Calculated properties

| Formula | Space group | Case | Method | Remark | Result | experiment |
|---|---|---|---|---|---|---|
| RbF | Fm$\bar{3}$m, cubic | cell parameters taken from CsF | PET-OMAD-S (machine-learned potential) | - | bulk modulus 14 GPa | unstrained RbF (Fm-3m): bulk modulus = 28 GPa (adiabatic) |
| zinc-blende ZnTe | - | (001)-plane biaxial strain: -1% | WC | - | conduction-band effective mass 0.08 mₑ | unstrained ZnTe (cubic, F-43m): electron mass = 0.122 m_e |
| VC$_2$ | P6/mmm, hexagonal | cell parameters taken from VB$_2$ | PW91 | - | net magnetic moment μ 0.00 μB per atom | - |
| Zr2VN3 | P-3m1 | - | PBEsol | doubtful | bulk modulus 281 GPa | - |
| hexagonal diamond Si | P6$_3$/mmc, hexagonal | (10$\bar{1}$0)-plane biaxial strain: +1.5% | modified Tersoff (force field) | - | average volume per atom 20.5 Å³/atom | unstrained Si (Fd-3m): volume = 20.02 Å³/atom (300 K, diffraction) |
| Rb$_6$TeSe$_2$ | Immm, orthorhombic | - | LDA | - | v$_t$ (polycrystal) 1.373 km s⁻¹; Θ$_D$ (elastic) 132.1 K | - |
| Ti$_2$RuAl | P4/mmm, tetragonal | - | r2SCAN | - | bulk modulus 163 GPa | - |
| alpha-NiS | P6$_3$/mmc, hexagonal | - | PET-OMAD-S (machine-learned potential) | - | Hill shear modulus 19.55 GPa; Young's modulus (Voigt–Reuss–Hill average) 56.13 GPa; elastic modulus C$_{11}$ 183.5 GPa; elastic modulus C$_{12}$ 128.3 GPa; elastic modulus C$_{13}$ 121.6 GPa; elastic modulus C$_{33}$ 197.0 GPa | - |
| rock-salt YSe | Fm-3m | -1% biaxial strain in the (001) plane | r2SCAN | - | electrical resistivity at 300 K 39.5 μΩ-cm | - |
| wurtzite BP | P63mc | at 1.5 GPa | vdW-DF-cx | without LO-TO splitting | highest optical phonon frequency at Γ 820 cm-1 | BP (zinc blende, F-43m) at ambient pressure: highest zone-centre phonon = 794 cm⁻¹ (300 K, Raman scattering) |
| body-centered cubic V | - | (001)-plane biaxial strain: -0.5% | r2SCAN | - | computed E$_g$ 0.00 eV | unstrained V (Im-3m): band gap = 0 eV (a metal, no gap) |
| Be | P6$_3$/mmc, hexagonal | - | r2SCAN | - | basal-plane resistivity due to electron-phonon scattering at 300 K 2.890 μΩ-cm; phonon-limited resistivity along the c axis at 300 K 3.868 μΩ-cm; electron-phonon coupling strength λ 0.171; electron mean free path at 300 K 66.58 nm | resistivity = 3.21 μΩ cm (in the basal plane, 293 K, critical evaluation of published data), resistivity = 3.57 μΩ cm (along c, 298 K), electron–phonon coupling constant = 0.24 (empirical value) |
| wurtzite AlN | P63mc | -2.25% biaxial strain in the (0001) plane, other dimensions held | LDA | doubtful | conduction-band effective mass 0.34 mₑ | - |
| γ-TiAl | P4/mmm | +3% biaxial strain in the (001) plane, other dimensions held | PBEsol | - | electrical resistivity at 300 K 22.5 μΩ-cm | unstrained TiAl (phase not stated): resistivity = 48.5 μΩ cm (fused sample) |
| AuSn3 | Pm-3m | - | PBEsol | - | density ρ 9.708 g/cc; average nearest-neighbor distance 3.222 Å; lattice parameter a 4.557 Å; mean Sn-site bond distance (CN = 12) 3.222 Å | - |
| NbSiC$_2$ | P6$_3$mc, hexagonal | - | r2SCAN | - | E$_{form}$ 0.03 eV per atom | - |